Q: What does DFT-HSE06 give for La4CNTeCl3 in R3m, #160?
A: The calculated minimum direct energy gap is 1.10 eV.

Task: estimate the DFT-r2SCAN result for Lu4Zr3O12 in P-1, #2.
Answer: atomic volume 13 Å³/atom

Task: estimate the DFT-r2SCAN result for kagome FeSn in P6/mmm.
Answer: calculated energy band gap 0.0 eV
Measurements on it find a band gap of 0 eV (metallic, no gap).

Q: What does HSEsol give for RbCaAs in P4/nmm, #129?
A: The net magnetic moment μ is 0.0 μB per atom.